rev-vdW-DF2 predicts that Te2Se (space group R3m) (+1.2% biaxial strain in the (0001) plane) has a calculated VBM–CBM gap of 0.30 eV. DFT-PBEsol gives ZrTi2Pd3Si3 (space group P3m1, No. 156) a hole effective mass (harmonic mean over directions) of 0.823 m0, a Voigt–Reuss–Hill shear modulus of 61.28 GPa, an E_VRH of 162.6 GPa, a C11 of 252.2 GPa and a C12 of 113.9 GPa. DFT (r2SCAN) gives Ba3Pt2AuAs3 (space group R32, No. 155) (remark: doubtful) an enthalpy of mixing ΔH_mix from the P-6m2 end members BaAuAs and BaPtAs of -6.535 meV atom⁻¹. hybrid DFT (HSE06) gives half-Heusler ZrPtPb (cell parameters taken from ZrPtSn) a calculated direct band gap of 2.104 eV. DFT-PBEsol gives chalcopyrite AgAlS2 (space group I-42d) a V/N of 20.7 Å3/atom. In the lab, it shows a volume of 20.80 Å³/atom (diffraction). DFT-PBEsol gives Mg5CdTeS2Se3 (space group Pmm2) a me* of 0.28 m0. r2SCAN+SOC predicts that Ta3Sb2 (space group R-3m, No. 166) (cell parameters taken from Sc3Sb2) has a N(E) within ~0.2 eV of EF of 0.591 states/eV per atom. DFT-PBEsol predicts that FrAgHgS2 (space group I-4m2, No. 119) has a C33 of 41.24 GPa, a C44 of 4.10 GPa and a polycrystalline longitudinal sound velocity of 2.400 km s⁻¹.